Crystal  Space group  Case  measured  Method  Remark  Result
chalcopyrite magnesium silicon diphosphide  I-42d  +1% uniaxial strain along [100], other dimensions held  unstrained MgSiP2 (chalcopyrite, I-42d): band gap 2.34 eV (UV-vis-NIR transmittance)  DD-PBE0  -  calculated energy band gap 1.9 eV
Pt4Te  P-421c  -  -  LDA  doubtful: the average over energy may be far from the value at the Fermi level itself, and can even change the other way  electronic density of states near the Fermi level (within about 0.2 eV) 0.544 states/eV per atom
Ni4Pt4RuFe  P4mm  -  -  mBEEF  -  electronic density of states near the Fermi level (within about 0.2 eV) 0.905 states/eV per atom; spin polarisation near the Fermi level -42.60 %; largest single-site spin moment (m_max) 3.101 μ_B
Zn3Ge  P63/mmc  on the lattice of Cu3Ge  -  PBEsol  -  electronic density of states near the Fermi level (within about 0.2 eV) 0.326 states/eV per atom
T′-lanthanum copper oxide  I4/mmm  +1.8% shear strain between [001] and [110]  -  PET-OMat-S (machine-learned potential)  -  strain energy E_s 0.573 meV/atom; τ 0.692 GPa
orthorhombic-I hafnium(IV) oxide  Pbca  +2% uniaxial strain along [100]  unstrained HfO2 (Pbca): volume 11.04 Å³/atom (diffraction)  PET-OMAD-S (machine-learned potential)  -  volume 11 Å³ per atom
Al3Ga2NiSc3  P-62m  -  -  r2SCAN  -  a-axis lattice constant 6.620 Å; c-axis length 4.037 Å; theoretical density 4.487 g/cm^3; mean nearest-neighbour (NN) spacing 2.616 Å
HgRb2F6  Fm-3m  on the lattice of Cs2HgF6  -  r2SCAN  -  electronic density of states near the Fermi level (within about 0.2 eV) 1.104 states/eV per atom